compound  space group  case  theory  calculated band gap [eV]  lab value
Al2SeS  P-6m2, hexagonal  same cell size and shape as Ga2SeS  GW (G₀W₀@PBE)  1.94  -
Mg5S4Se  Cm  -  GGA-PBE  3.02  -
Co2HfGa2  I4/mmm, tetragonal  +2% strain applied along the [001] axis  GGA-PBEsol  0.00  -
cadmium iodide  -  2D sheet  GGA-PBEsol  2.44  -
In2GeSiO7  Cm  -  PBEsol0  4.62  -
Hf3Ge2  P4/mbm  -3% biaxial strain in the (110) plane, other dimensions held  GGA-PBE  0.00  unstrained Hf3Ge2 (P4/mbm): band gap = 0 eV (metallic, no gap)
InAlAs2  P-4m2, tetragonal  same cell size and shape as InAlP2  GW (G₀W₀@PBE)  1.72  -
Mg2Zn2Se3Te  Cm, monoclinic  -  HSE06@PBE  2.24  -
PbSi5Ge4C2  Cm  +1.5% biaxial strain in the (001) plane  SCAN  0.00  -
In2BAl3N6  Cm, monoclinic  -  HSE06@PBE  2.77  -
CoTi  Pm-3m  on the lattice of CoAl  GGA-PBE  0.00  -
hexagonal graphite (carbon)  -  biaxially strained by +3% in the (0001) plane  LDA  0.00  unstrained C (graphite, P63/mmc): band gap = 0.0 eV (0 K)